Computed values

At the r2SCAN+rVV10 level, tetragonal CuAlI2Cl4 (No. 121) shows a V/N of 32 A^3/atom.

According to r2SCAN, SrAlSiF (P3m1) has a V/N of 20 A^3/atom.

According to PBE, orthorhombic vanadium ruthenium silicide (VRuSi) (No. 62) has a V/N of 14 A^3/atom.

At the r2SCAN level, Ni3Be3As2 (R-3m) shows a V/N of 11 A^3/atom.

At the r2SCAN level, monoclinic Cs2SnH2Br4 (No. 12) shows a V/N of 34 A^3/atom.

According to PBEsol, trigonal scandium titanium nitride (Sc2TiN3) (No. 164) has a V/N of 10 A^3/atom.

At the r2SCAN+rVV10 level, rhombohedral GeCl2 (No. 148) shows a V/N of 28 A^3/atom.

At the LDA level, cubic calcium rhodium germanide (Ca3Rh4Ge4) (No. 217) shows a V/N of 19 A^3/atom.

At the r2SCAN+rVV10 level, tetragonal lithium zinc sulfide (Li2ZnS2) (No. 115) shows a V/N of 17 A^3/atom.

At the r2SCAN level, monoclinic zinc titanium tin oxide (Zn8Ti3SnO16) (No. 6) shows a V/N of 11 A^3/atom.

At the r2SCAN+rVV10 level, Sr3MgPt2 (P21/m) shows a V/N of 27 A^3/atom.

At the r2SCAN+rVV10 level, K2HgTiO4 (Amm2) shows a V/N of 16 A^3/atom.

According to r2SCAN+rVV10, trigonal barium iodide (BaI2) (No. 164) has a V/N of 51 A^3/atom. In experiments on BaI2 (Pnma), the volume is 42.18 Å³/atom (diffraction).

According to r2SCAN, BAsO4 (P2/c) has a V/N of 10 A^3/atom. Experimentally, BAsO4 (P3121) has a volume of 10.25 Å³/atom (diffraction).

At the HSE06 level, rhombohedral potassium beryllium chloride (KBeCl3) (No. 160) shows a V/N of 29 A^3/atom.

At the r2SCAN level, monoclinic K2Si2O5 (No. 15) (treated as non-magnetic) shows a V/N of 15 A^3/atom. As measured, K2Si2O5 (Cc) has a volume of 15.15 Å³/atom (150 K, diffraction).